PBEsol predicts that Cl_O in scheelite HfGeO4 (sublattice concentration 1/16) has an a-axis length of 4.965 Å, a c of 10.61 Å, a mean dopant–nearest-neighbour distance of 2.344 Å and an atomic volume change ΔΩ/Ω0 of 5.835 %.
LDA predicts that the (110) facet of zinc-blende GaBi (d_slab = 6.7 Å) (remark: doubtful: it includes the strain energy of another functional's geometry) has a specific surface energy of 0.5 J m⁻².
HSE06@PBE predicts that the (100) facet of ordered Zr0.5Hf0.5O2 (I-4m2) (d_slab = 8.1 Å) has a computed lowest direct bandgap of 6.224 eV.
PBE+U gives LiMnAsO4 (Pnma) (remark: not the ground state) a largest local spin magnetic moment μ_spin of 4.702 μ_B.
HSE06@PBE gives the (111) facet of vacancy-ordered double perovskite Cs2SnCl6 (Fm-3m) (d_slab = 6.2 Å) an electron affinity of 3.4 eV.
revPBE gives the (111) facet of Ag (Fm-3m) (d_slab = 7.2 Å) an electron work function of 4.2 eV. As measured, it has a work function of 4.56 eV (fcc, single crystal, (111) face).
MACE-MPA-0 (machine-learned potential) predicts that Hf_Sc (site 2 of 2) in ordered Sc0.25Al0.75N (Cm) (sublattice concentration 1/4) has a substitution energy E_sub of 0.2 eV.
r2SCAN predicts that yuanjiangite (AuSn) has a computed band gap Eg of 0.0 eV. When it is measured, the band gap is 0 eV (B8_1, a metal, no gap).
PBEsol predicts that an atomically thin sheet of ordered Al0.75Ga0.25Te0.5Se0.25S0.25 has an E_mix (reference: Al4Te2SeS and Ga4Te2SeS sheets of the same type) of 11.59 meV per atom.
r2SCAN gives ordered In0.5Ga0.5Sb (P3m1) a bulk modulus of 47 GPa.
r2SCAN predicts that Bi_Sb (site 1 of 2) in Ge2Sb2Te5 (Cm) (sublattice concentration 1/8) has a substitution energy E_sub of -0.2 eV.
HSE06@PBE predicts that the (11-20) facet of Ga3P2As (P3m1) (d_slab = 5.8 Å) has a computed lowest direct bandgap of 1.242 eV.
PBE predicts that In_Sn in SnSe2O6 (Pa-3) (sublattice concentration 1/4) has a net spin magnetisation per cell of 0.998 μ_B and a largest local spin magnetic moment μ_spin of 0.054 μ_B.
PBEsol gives Zr substituting for Ta in Li2TaNbO6 (R3) (1 in 4) an a-axis length of 5.153 Å, a c of 13.88 Å, an average distance from the dopant site to its 6 nearest neighbors of 2.081 Å and an atomic volume change ΔΩ/Ω0 of 1.209 %.
r2SCAN predicts that neutral Si_Ge in zinc-blende Si0.5Ge0.5 (F-43m) (periodic cell with 54 atoms) has a computed width of the largest electronic gap close to EF of 0.770 eV and a computed highest occupied to lowest unoccupied eigenvalue gap of 0.770 eV. Measurements on Si0.5Ge0.5 (alloy, amorphous) find an optical gap of 1.43 eV (film, hydrogenated a-Si,Ge:H, about 50 at.% Ge, magnetron sputtered, Tauc plot).
PBE+D3(BJ) gives neutral Vac_W in ordered W0.5Mo0.5S2 (R3m) (24-atom simulation cell, with respect to the elemental phases) a formation enthalpy of 6.4 eV.
PET-OMat-S (machine-learned potential) gives Fe2InSb (iron indium antimonide) (P21) (remark: without LO-TO splitting) an ω_max(Γ) of 222 cm^-1.
LDA predicts that neutral S_Se in ordered ZnS0.5Se0.5 (P-4m2) (32-atom simulation cell, with respect to the elemental phases) (remark: doubtful: it includes the strain energy of another functional's geometry) has a formation enthalpy of -0.3 eV.
PBE gives the (11-20) facet of TiRh intermetallic (P-6m2) (d_slab = 10.0 Å) (remark: doubtful: it includes the strain energy of another functional's geometry) a specific surface energy of 1.6 J m⁻².
PBEsol gives Rh3Te4 (rhodium telluride) (C2/m) an a-axis length of 12.71 Å, a cell length b of 4.023 Å, a c of 6.851 Å, a ρ of 8.961 g/cm^3, an avg. NN distance rNN of 2.645 Å and a conventional unit cell angle β of 119.9 degrees.
PBEsol gives the (010) surface of monoclinic Ga2S3 (Cc) (12.8 Å film) an avg. NN distance rNN of 2.262 Å, a separation of the film's two opposite outermost atomic planes of 11.44 Å and a shortest interatomic distance of 2.178 Å.
PBE0@PBE predicts that the (110) facet of LiPS3 (C2/m) (d_slab = 11.3 Å) has an ionisation energy of 7.5 eV.
PBEsol predicts that ScInAlN3 (scandium indium aluminum nitride) (P3m1) has an a-axis length of 3.120 Å, a c of 7.601 Å, a ρ of 5.928 g/cm^3, an avg. NN distance rNN of 2.170 Å and a shortest interatomic distance of 2.110 Å.
RPBE gives the (110) facet of CuCoAl2 intermetallic (P4/mmm) (d_slab = 6.0 Å) an electron work function of 4.6 eV.
PBEsol predicts that ordered In0.125Ga0.5Al0.375Sb0.5As0.5 (Pm) has a ρ of 4.970 g/cm^3, an avg. NN distance rNN of 2.534 Å, an a-axis length of 7.288 Å, a cell length b of 4.203 Å, a c of 13.97 Å and a conventional unit cell angle β of 100.1 degrees.
r2SCAN predicts that orthorhombic PtSi (Pnma) has a D(E) averaged from about 0.4 eV below to about 0.4 eV above EF of 0.226 states/eV per atom.
PBEsol gives InGaAlAs3 (indium gallium aluminum arsenide) (Pm) an electron effective mass of 0.04 m_e.
r²SCAN+rVV10 predicts that the (001) facet of rock-salt AlN (d_slab = 18.2 Å) has a computed lowest direct bandgap of 3.788 eV. Measurements on AlN (F-43m) find a smallest direct gap of 5.93 eV (film, spectroscopic ellipsometry).
PET-OMat-S (machine-learned potential) gives the (001) surface of IrPd2NiGe2 (P-4m2) (19.3 Å film) a specific surface energy of 1.1 J m⁻².
PBE gives rock-salt LiCl a formation energy from the elements of -1.9 eV atom⁻¹. In experiments on it, the formation enthalpy is -96 kcal/mol, or -2.08 eV/atom (NaCl structure, 298 K).
r²SCAN+SOC gives Bi substituting for As (site 2 of 3) in Ga5AlP3As3 (Pm) (1 in 6) a computed width of the largest electronic gap close to EF of 0.811 eV and a computed highest occupied to lowest unoccupied eigenvalue gap of 0.811 eV.
PBE gives the (010) surface of Pt2SiGe (Pmc21) (18.3 Å film) an electron work function of 4.6 eV.